Calculated properties

| Formula | Symmetry | System | Method | Remark | Result | observed |
|---|---|---|---|---|---|---|
| GaB4P5 | R3m | neutral B vacancy (site 3 of 4), 40-atom cell, from the pure elements | LDA | doubtful: it includes the strain energy of another functional's geometry | formation enthalpy 3.27 eV | - |
| monoclinic VSn$_{2}$Se$_{6}$ | C2/m | - | LDA | - | density of states within about 0.2 eV of the Fermi energy 0.591 states/eV per atom; spin polarization near the Fermi level 58.68 %; largest atomic spin magnetic moment 1.037 Bohr magnetons | - |
| BaSrFe2O6 | P4/mmm | neutral Sr vacancy, 40-atom cell | HSE06 | - | total spin magnetic moment of the cell 30 Bohr magnetons; largest atomic spin magnetic moment 3.631 Bohr magnetons | - |
| tetragonal MgSc$_{4}$Ag | P4/mmm | (101)-oriented surface, 12.6-Å-thick slab | r2SCAN | - | density of states within about 0.2 eV of the Fermi energy 1.583 states/eV per atom | - |
| tetragonal PdBr$_{2}$ | P4$_{2}$/mnm | substitutional selenium on the bromine site, x_Se = 25% | TM | - | density of states within about 0.4 eV of the Fermi energy 0.622 states/eV per atom | - |
| β-Li$_{3}$TaO$_{4}$ | - | substitutional rhenium on the tantalum site, 1 in every 4 substituted | HSE06 | - | theoretical widest band gap in the vicinity of the Fermi level 2.358 eV; theoretical energy separation between the highest filled and lowest empty states 1.879 eV; total spin magnetic moment of the cell 2 Bohr magnetons | undoped Li3TaO4 (C2/c): smallest direct gap 4.85 eV (diffuse reflectance) |
| monoclinic GaB$_{3}$N$_{2}$P$_{2}$ | Cm | neutral boron antisite on the gallium site (3-fold site), 32-atom simulation cell | rev-vdW-DF2 | - | density of states within about 0.4 eV of the Fermi energy 0.115 states/eV per atom | - |
| orthorhombic Ti$_{3}$MoCo$_{2}$Si$_{3}$ | Amm2 | (010)-oriented surface, 5.4-Å-thick slab | r2SCAN+rVV10 | - | E$_{vac}$ − E$_{F}$ 3.97 eV | - |
| tetragonal Ti$_{2}$Ag | I4/mmm | (100)-oriented surface, 4.4-Å-thick slab | BEEF-vdW | - | E$_{vac}$ − E$_{F}$ 3.86 eV | - |
| tetragonal Ag$_{12}$Ga$_{3}$Sn | P4/mmm | neutral silver antisite on the gallium site (site 1 of 2), 32-atom simulation cell | PBEsol | doubtful | density of states within about 0.4 eV of the Fermi energy 0.333 states/eV per atom | - |
| orthorhombic BaSrCo$_{3}$O$_{5}$ | Imm2 | - | PBEsol | - | formation energy -1.56 eV atom⁻¹ | - |
| TaW2Mo | F-43m | (110) surface, 6.7 Å film | rev-vdW-DF2 | - | E$_{vac}$ − E$_{F}$ 4.93 eV | - |
| tetragonal SrCuTeF | P4/nmm | substitutional yttrium on the strontium site, x_Y = 25% | r2SCAN | - | a-axis length 4.226 angstrom; lattice constant c 9.032 angstrom; avg. dopant–NN distance (4 neighbors) 2.377 angstrom; relative change in volume per atom -2.516 % | - |
| tetragonal USn$_{3}$ | P4/mmm | - | mBEEF | - | density of states within about 0.4 eV of the Fermi energy 1.435 states/eV per atom; largest atomic spin magnetic moment 2.325 Bohr magnetons | - |
| SrHfO3 | Cmcm | Ba substituting for Sr (8-fold site), 1 in 8 | HSE06 | - | theoretical widest band gap in the vicinity of the Fermi level 5.562 eV; theoretical energy separation between the highest filled and lowest empty states 5.562 eV | undoped SrHfO3 (cubic perovskite, Pm-3m): band gap 6.1 eV |
| monoclinic Y$_{4}$SbBi$_{3}$ | P2/c | substitutional selenium on the bismuth site (site 3 of 3), 1 in every 12 substituted | r2SCAN+SOC | doubtful | density of states within about 0.4 eV of the Fermi energy 0.187 states/eV per atom | - |